[LDA] orthorhombic Sr4Zn3Ga in Pmm2, #25 (remark: doubtful: it relaxed to a cell whose proportions differ from the given one's by over 8%): N(E) within ~0.2 eV of EF = 0.887 states/eV per atom
[HSE06] WAlO4 in C2/m, +3% biaxial strain in the (100) plane: cell length a = 8.846 Å, b-axis lattice constant = 5.886 Å, unit-cell parameter c = 4.693 Å, density = 7.476 g cm⁻³, average nearest-neighbour interatomic distance = 1.910 Å, shortest center-to-vertex distance in the W coordination polyhedron = 1.909 Å [lab value: WAlO4 (C2/m): a = 9.069, b = 5.705, c = 4.541 Å (X-ray diffraction, on the paper's own axes); unstrained WAlO4 (C2/m): density = 7.69 g/cm³ (single crystal)]